Computed values

Crystal  Space group  Case  Method  Remark  Average volume per atom [Å^3/atom]  experiment
fcc In  -  -  r2SCAN meta-GGA  -  26.4  In (I4/mmm): volume = 26.14 Å³/atom (diffraction)
Ca3PbF8  Cmmm  -  DFT (PBE)  -  15.0  -
LiPdGa2  P4/mmm  ordered P4/mmm structure with 67% unlike-atom pairs  SevenNet-l3i5 (machine-learned potential)  -  14.7  LiPdGa2 (Fm-3m): volume = 13.87 Å³/atom (diffraction)
Fe6PtPd5  P4/mmm  ε_[100] = -2.4%, uniaxial  DFT (PBE)  -  13.7  -
rutile VO2  -  -  SevenNet-0 (machine-learned potential)  doubtful: it relaxed to a cell whose proportions differ from the given one's by over 8%  10.3  volume = 9.77 Å³/atom (diffraction)
SnO2  P4_2/nmc  -  DFT (PBE)  -  11.9  SnO2 (P42/mnm): volume = 11.97 Å³/atom (diffraction)
Hg5Se2Te3  R3m  -  Stillinger-Weber (force field)  -  31.4  -
Mg2CuZnO4  Amm2  -  MACE-MPA-0 (machine-learned potential)  -  12.7  -